DFT-LDA run on Ba3Sn2As4 [P21/c], +3.6% uniaxial strain along [001] finished: volume = 32.0 Å³ per atom [measured: unstrained Ba3Sn2As4 (P21/c): volume 32.65 Å³/atom (diffraction)]
DFT (PBE) run on Ag₃Co [R3̄m] finished: volume = 16.2 Å³ per atom